wurtzite-structure AlN with 16.7% of its cation sites occupied by Y, (0001) film, εxx = εyy = -3%, single SQS cell (Al40Y8N48)
functional: r2SCAN+rVV10
remark: not checked against measurements
a: 3.127 Å
lattice parameter c: 5.195 Å

wurtzite AlN alloyed with Mg and Ti at 16.7% and 16.7% of the cation sites, respectively, (0001) film, εxx = εyy = +2%, single SQS cell (Al32Mg8Ti8N48)
functional: r2SCAN+rVV10
remark: not checked against measurements
a: 3.249 Å
lattice parameter c: 4.901 Å

rocksalt (RS) Zn0.67Mg0.33O supercell with 4.17 substitutional Na atoms per 100 cation sites and 2.08 compensating vacancies per 100 O sites, relaxed lattice parameters and positions (zero stress), one Zn30Mg16Na2O47 SQS, no configurational averaging
functional: r2SCAN+rVV10
remark: not checked against measurements
a: 4.244 Å

layered hexagonal (held flat) ZnO with Ca on 4.17% of the cation sites, stress-free, one quasi-random Zn46Ca2O48 cell
functional: DFT (LDA)
remark: not checked against measurements
a: 3.392 Å
lattice parameter c: 4.429 Å

NaCl-type Al0.75Sc0.25N with 8.33% Zn and 8.33% Si substitution on the cation sublattice, relaxed lattice parameters and positions (zero stress), one Al28Sc12Si4Zn4N48 SQS, no configurational averaging
functional: DFT-r2SCAN
remark: not checked against measurements
a: 4.186 Å

zinc blende Ga0.75Sc0.25N with Gd on 8.33% of the cation sites, stress-free, one quasi-random Ga32Sc12Gd4N48 cell
functional: r2SCAN+rVV10
remark: not checked against measurements
a: 4.650 Å

ScNiGa2 in Cmcm, axes a < c < b
functional: DFT-r2SCAN
lattice constant a: 4.012 Å
b lattice parameter: 9.509 Å
c: 6.415 Å
measured: a = 4.037, b = 9.552, c = 6.467 Å (diffraction, on the paper's own axes)

wurtzite-structure Ga0.75Sc0.25N with 12.5% of its cation sites occupied by Y, relaxed lattice parameters and positions (zero stress), one Ga30Sc12Y6N48 SQS, no configurational averaging
functional: r2SCAN+rVV10
remark: not checked against measurements
a: 3.363 Å
lattice parameter c: 5.183 Å

perovskite SrHfO3 with 2 Ga substituting for Hf and 1 O vacancy per 8 formula units, lowest arrangement found, stress-free, space group Amm2, pseudocubic axes a ≤ b ≤ c
functional: DFT (LDA)
remark: not checked against measurements; its symmetry isn't settled
lattice constant a: 3.987 Å
b-axis lattice constant: 3.987 Å
c: 3.997 Å
V/Z: 63.53 Å^3
average bond angle at the anions bridging octahedra: 159.1 °
max(abs(α − 90°), abs(β − 90°), abs(γ − 90°)): 0.1 °

(110)-oriented SrTiO3/BaTiO3 perovskite superlattice, 1 and 3 cation planes in turn, stress-free, space group Pm, pseudocubic axes a ≤ b
functional: DFT (LDA)
remark: not checked against measurements
lattice constant a: 3.927 Å
b-axis lattice constant: 3.927 Å
c: 3.918 Å
V/Z: 60.44 Å^3
average bond angle at the anions bridging octahedra: 174.9 °
max(abs(α − 90°), abs(β − 90°), abs(γ − 90°)): 0.1 °

h-BN-like Al0.75Sc0.25N with 2.08% La substitution on the cation sublattice, layers constrained to be planar, relaxed lattice parameters and positions (zero stress), one Al35Sc12LaN48 SQS, no configurational averaging
functional: DFT-PBEsol
remark: not checked against measurements
a: 3.422 Å
lattice parameter c: 4.278 Å

rutile-phase TiO2 containing 1 Be in place of Ti and 2 F in place of O per 16 formula units, stress-free P1 cell, most stable atomic arrangement found, axes from the ideal rutile unit cell (a ≤ b)
functional: r2SCAN+rVV10
remark: not checked against measurements; the rutile cell is partly reconstructed; the rutile cell can't hold a distortion that may lower it
lattice constant a: 4.576 Å
b-axis lattice constant: 4.624 Å
c: 2.945 Å
V/Z: 31.16 Å^3
max(abs(α − 90°), abs(β − 90°), abs(γ − 90°)): 0.1 °

CrB-type SrSi in Cmcm, axes c < a < b
functional: DFT-PBEsol
lattice constant a: 4.747 Å
b lattice parameter: 11.257 Å
c: 4.000 Å
measured: a = 4.83, b = 11.33, c = 4.04 Å (diffraction, on the paper's own axes)

Al3Zr4 in P6/mmm
functional: DFT-r2SCAN
lattice constant a: 5.443 Å
c: 5.382 Å
measured: a = 5.433, c = 5.39 Å (Z)

w-Al0.67Sc0.33N with 12.5% Ge and 4.17% compensating vacancies on the cation sublattice, relaxed lattice parameters and positions (zero stress), one Al24Sc16Ge6N48 SQS, no configurational averaging
functional: DFT-PBEsol
remark: not checked against measurements
a: 3.277 Å
lattice parameter c: 5.006 Å

vacancy-compensated, anion-doped Pca2₁ ZrO2 with N on 3.12% of anion sites and 1.56% of O sites empty, (001) epilayer, biaxial strain ε∥ = 0%, cell contents Zr32O61N2
functional: r2SCAN+rVV10
remark: not checked against measurements
a: 5.266 Å
b lattice parameter: 5.064 Å
lattice parameter c: 5.102 Å

w-Al0.67Sc0.33N:(Be,O) with Be substituting 8.33% of cations and O substituting 8.33% of anions, relaxed lattice parameters and positions (zero stress), one Al28Sc16Be4N44O4 SQS, no configurational averaging
functional: DFT-r2SCAN
remark: not checked against measurements
a: 3.258 Å
lattice parameter c: 4.968 Å

sphalerite-structure Al0.67Sc0.33N:La (16.7 at.% of cations), relaxed lattice parameters and positions (zero stress), one Al24Sc16La8N48 SQS, no configurational averaging
functional: DFT-r2SCAN
remark: not checked against measurements
a: 4.724 Å

polar Pca2₁ phase of HfO2 with 6.25 cat.% Ni and compensating vacancies on 3.12% of O sites, relaxed lattice parameters and positions (zero stress), one Hf30Ni2O62 SQS, no configurational averaging
functional: DFT (LDA)
remark: not checked against measurements
a: 5.160 Å
b lattice parameter: 4.973 Å
lattice parameter c: 5.010 Å

polar Pca2₁ phase of HfO2 with 6.25 cat.% Nd and compensating vacancies on 1.56% of O sites, (001) film, εxx = εyy = +2%, single SQS cell (Hf30Nd2O63)
functional: DFT-r2SCAN
remark: not checked against measurements
a: 5.380 Å
b lattice parameter: 5.155 Å
lattice parameter c: 5.046 Å

TiO2 (anatase), (112) epilayer, biaxial strain -1%, SG C2/c, parent anatase axes, a ≤ b
functional: DFT-PBEsol
remark: not checked against measurements
lattice constant a: 3.765 Å
b-axis lattice constant: 3.765 Å
c: 9.501 Å
V/Z: 33.66 Å^3
max(abs(α − 90°), abs(β − 90°), abs(γ − 90°)): 1.0 °

polar Pca2₁ phase of HfO2 with 3.12 cat.% Pb and compensating vacancies on 1.56% of O sites, relaxed lattice parameters and positions (zero stress), one Hf31PbO63 SQS, no configurational averaging
functional: DFT (LDA)
remark: not checked against measurements
a: 5.197 Å
b lattice parameter: 4.973 Å
lattice parameter c: 5.015 Å

sphalerite-structure GaN:Sc (58.3 at.% of cations), relaxed lattice parameters and positions (zero stress), one Sc28Ga20N48 SQS, no configurational averaging
functional: DFT-r2SCAN
a: 4.718 Å

h-BN-like Al0.67Sc0.33N with 16.7% La substitution on the cation sublattice, layers constrained to be planar, epitaxially strained to the (0001) plane of the wurtzite phase at -2% biaxial strain, single Al24Sc16La8N48 SQS
functional: r2SCAN+rVV10
remark: not checked against measurements
a: 3.348 Å
lattice parameter c: 5.020 Å